First-principles data

We ran r2SCAN+D3(BJ) on GeCl3 (R-3) (at 3 GPa) and found that its photon energy at which the absorption coefficient reaches 10 μm⁻¹ is 4.093 eV, its R at 589 nm is 10.98 %, its real part of the complex refractive index at 589 nm is 1.991, its imaginary part of the refractive index at 589 nm is 0.000, its real part of the complex refractive index at 193 nm is 1.975 and its imaginary part of the refractive index at 193 nm is 0.905.
When RbBrCl2 (R-3m) is calculated with PBEsol, the harmonic mean of the directional hole effective masses is 1.781 m_0, the VRH shear modulus G is 6.26 GPa, the Hill-averaged Young's modulus is 16.28 GPa, the elastic stiffness coefficient c11 is 22.61 GPa and the elastic stiffness coefficient c12 is 11.04 GPa.
We ran HSE03 on LiPt2 (Fd-3m) and found that its calculated bandgap is 0.00 eV.
We ran HSE06 on SrLaGaO4 (I4mm) (remark: doubtful: it includes the strain energy of another functional's geometry) and found that its ΔHf is -2.86 eV atom⁻¹.
We ran rVV10 on C10H8I2N2Pt (C2/c) and found that its atomic volume is 12.8 A^3/atom. When it is measured, the volume is 13.24 Å³/atom (295 K, diffraction).
We ran MACE-MPA-0 (machine-learned potential) on Nb3Mo2Al (P4/mmm) and found that its atomic volume is 16.9 A^3/atom.
We ran MACE-MPA-0 (machine-learned potential) on HfTiZr2O2 (Cm) and found that its ΔHf is -1.79 eV atom⁻¹.
We ran HSE06+D3(BJ) on C4H12Sn (Pnma) and found that its electron effective mass is 0.53 m_0.
When Nb2WMo (Fm-3m) is calculated with LDA, the atomic volume is 16.1 A^3/atom.
When UNi4Zn (F-43m) (+0.8% biaxial strain in the (001) plane) is calculated with r²SCAN, the R at 589 nm is 60.77 %, the real part of the complex refractive index at 589 nm is 3.877, the imaginary part of the refractive index at 589 nm is 3.968, the real part of the complex refractive index at 193 nm is 1.349 and the imaginary part of the refractive index at 193 nm is 2.526.
When RuMn2Al3 (P4/mmm) is calculated with PBEsol, the D(E) averaged from about 0.2 eV below to about 0.2 eV above EF is 0.742 states/eV per atom, the near-EF spin polarization is -62.91 % and the max. atomic spin moment ms is 2.061 μ_B.
When CoCuO4 (I41md) (at 16 GPa) is calculated with AM05, the D(E) averaged from about 0.4 eV below to about 0.4 eV above EF is 0.698 states/eV per atom, the near-EF spin polarization is -10.55 % and the max. atomic spin moment ms is 0.810 μ_B.